DFT results

r²SCAN+rVV10 run on LiSi₂P₅ [C2/m] finished: V/N = 20.3 A^3/atom
DFT (r2SCAN) run on Li₄Sr₃Sb₄ [Immm] finished: V/N = 26.2 A^3/atom; vs experiment: volume = 26.35 Å³/atom (diffraction)